Task: estimate the PBEsol result for a neutral niobium vacancy in Li2TaNbO6 (space group R3, rhombohedral) (relative to the pure elements, supercell of 40 atoms) (remark: doubtful: it includes the strain energy of another functional's geometry).
Answer: E_form 17.69 eV

Task: estimate the PBEsol result for the (0001) face of InGaO3 (space group R-3, rhombohedral) (9.4 Å thick film).
Answer: VBM depth below vacuum 6.42 eV

Task: estimate the PW91 result for a neutral fluorine vacancy in Cs2PtF6 (space group Fm-3m, cubic) (supercell size: 36 atoms).
Answer: calculated max. energy gap near E_F 1.112 eV and calculated HOMO-LUMO energy gap ΔE_HL 1.088 eV

Experiment gives bulk SnS2 (4-layer polytype, P63mc) a band gap of 2.22 eV (optical absorption).
Q: What does HSE06@PBE give for a 2D form of 4H-SnS2 (3L)?
A: The calculated E_gap is 2.11 eV.

Task: estimate the PBEsol result for substitutional sulfur on the phosphorus site (site 2 of 2) in Ga5P2As3 (space group R3m, rhombohedral) (1 of 8 replaced).
Answer: cell length a 3.959 Å, unit cell dimension c 48.15 Å, average bond length at the dopant site (4 nearest neighbors) 2.474 Å and atomic volume change ΔΩ/Ω_0 0.823 %

Q: What does r2SCAN+rVV10+SOC give for a 2D form of SnPtS2Se2 (space group C2/m, monoclinic) (2L) (remark: doubtful)?
A: The CBM effective mass is 0.53 m₀.

Task: estimate the PBE result for a neutral Zr vacancy in Ruddlesden-Popper Ba2ZrO4 (space group I4/mmm) (35-atom cell, from the pure elements).
Answer: E_form 15.28 eV

Task: estimate the PBE result for In substituting for Si in Pt4GeSi (space group C2/m) (1 in 4).
Answer: cell length a 7.474 Å, lattice parameter b 4.025 Å, unit cell dimension c 7.477 Å, average bond length at the dopant site (8 nearest neighbors) 2.689 Å and atomic volume change ΔΩ/Ω_0 3.215 %